{"formula": "Ni", "sg": "Pm-3n", "xc": "DFT (PBEsol)", "atomic volume [Å³/atom]": 11, "expt.": "Ni (Fm-3m): volume 10.94 Å³/atom (diffraction)"}
{"formula": "BiPd6Sc", "sg": "P4/mmm, No. 123", "xc": "SevenNet-l3i5 (machine-learned potential)", "remark": "without LO-TO splitting", "highest optical phonon frequency at Γ [cm^-1]": 213}
{"formula": "PdAg2Ba", "sg": "Cmcm, No. 63", "case": "-1.6% biaxial strain in the (100) plane", "xc": "DFT (PBEsol)", "atomic volume [Å³/atom]": 23}
{"formula": "NiCO5", "sg": "P1, No. 1", "case": "spins up-down-up-down", "xc": "r²SCAN+rVV10", "net spin moment [Bohr magnetons per atom]": 0.0}
{"formula": "fluorite-type Sn2Pt", "case": "+6.75% shear strain between [110] and [001]", "xc": "r2SCAN meta-GGA", "average DOS within approximately ±0.2 eV of the Fermi level [states/eV per atom]": 0.333, "average Fermi velocity [10⁵ m/s]": 8.673, "strain energy per atom [meV per atom]": 8.698, "shear stress [GPa]": 1.865}
{"formula": "NbKRb2O4", "sg": "I-42m, No. 121", "xc": "DFT (PBEsol)", "frequency of the lowest Γ-point optical mode (negative values denote imaginary frequencies) [cm^-1]": 61.07}
{"formula": "InLaTeSe", "sg": "Pm, No. 6", "xc": "PET-MAD-S 1.6 (machine-learned potential)", "incompressibility [GPa]": 48}
{"formula": "TiHf3S4Se4", "sg": "P-3m1, No. 164", "case": "+0.5% biaxial strain in the (0001) plane", "xc": "rev-vdW-DF2", "average DOS within approximately ±0.4 eV of the Fermi level [states/eV per atom]": 0.192, "strain energy per atom [meV per atom]": 0.406, "direction-averaged in-plane stress σ_ip (positive for tension) [GPa]": 0.716}